First-principles data

According to r²SCAN, barium calcium carbonate [P21/m, monoclinic] has a volume of 13 Å³/atom. Experiment gives it a volume of 13.32 Å³/atom (diffraction). According to r²SCAN, yttrium monosilicide [Pnma, orthorhombic] has a density ρ of 4.47 g/cm3, a ΔE vs. competing phases of -78 meV/atom, an atomization energy per atom of 5.30 eV/atom and a density of states at the Fermi level of 0.45 per eV per atom. Experiment gives YSi (Bf, Cmcm) a density of 4.5 g/cm³.